First-principles data

When InGaAl2P2Sb2 [P2] (-1.2% biaxial strain in the (001) plane) is calculated with r²SCAN, the total energy per atom referenced to zero strain is 2.378 meV atom⁻¹ and the mean in-plane stress σ_∥ (positive = tensile) is -1.253 GPa.
We ran PET-OMat-S (machine-learned potential) on CaZnP [C2/m] (remark: without LO-TO splitting) and found that its highest Γ-point phonon frequency is 263 1/cm.
We ran GGA-PBEsol on Hf4C2AsSe [P-6m2, no. 187] and found that its mean density of states in a window of roughly ±0.2 eV centred on E_F is 0.309 states/eV per atom, its isotropic shear modulus μ (Hill approximation) is 120.1 GPa, its E_VRH is 294.3 GPa, its c11 is 303.8 GPa, its c12 is 96.99 GPa and its c13 is 119.7 GPa.
We ran GGA-PBEsol on YLu3Zr2P6 [Amm2] (-0.75% biaxial strain in the (010) plane) and found that its mean density of states in a window of roughly ±0.4 eV centred on E_F is 0.263 states/eV per atom, its total energy per atom referenced to zero strain is 2.094 meV atom⁻¹ and its mean in-plane stress σ_∥ (positive = tensile) is -2.374 GPa.
When Sc2AsPS8 [P1, no. 1] is calculated with MACE-MPA-0+D3(BJ) (machine-learned potential), the bulk elastic modulus is 30 GPa.
We ran r2SCAN+SOC on Sr2PdPtPb6 [Amm2, no. 38] and found that its mean density of states in a window of roughly ±0.2 eV centred on E_F is 0.351 states/eV per atom.
When PtS2Cl6 [P-1] is calculated with r2SCAN+D3(BJ), the a-axis lattice constant is 4.943 Å, the lattice constant b is 6.017 Å, the unit cell dimension c is 7.992 Å, the mass density is 3.474 g/cm^3, the mean nearest-neighbor separation is 2.120 Å and the smallest first-neighbour distance of platinum is 2.265 Å. Experiment gives it a = 4.339, b = 6.821, c = 8.174 Å (on the paper's own axes).
We ran PET-OMAD-S (machine-learned potential) on CuAlSnSe4 [I-4, no. 82] and found that its minimum optical phonon frequency ω_min at the Γ point (imaginary modes negative) is 63.65 1/cm.
We ran DFT-LDA on Ge3S2Se3Te [P3m1] and found that its volume per atom is 21 A^3/atom.
When HfPS [P4/nmm, no. 129] is calculated with SG4, the formation energy from the elements is -1.3 eV atom⁻¹.
We ran PBEsol+DMFT on Sc5Co4Ni [P4/mmm, no. 123] and found that its long-time d-shell moment in the paramagnet (maximum over sites) is 0.326 μ_B, its largest unscreened (instantaneous) d-shell local moment is 1.439 μ_B and its QP mass enhancement is 1.532.
When Pb5SnTe6 [C2/m] is calculated with DFT-LDA, the volume per atom is 33 A^3/atom.
We ran PBEsol+DMFT on VH4O2Cl2 [C2/m, no. 12] (remark: not the ground state) and found that its calculated band gap is 3.6 eV.
We ran r²SCAN on CaCuPtSi2 [I-4m2] (+2.4% biaxial strain in the (001) plane) and found that its volume per atom is 17 A^3/atom.
When LaYSc2Au4Ga4 [C2/m, no. 12] is calculated with r2SCAN+D3(BJ)-ATM, the volume per atom is 20 A^3/atom.
We ran r2SCAN+D3(BJ) on Si2Sb2TeSe5 [P1] and found that its electron effective mass m* is 0.18 m₀.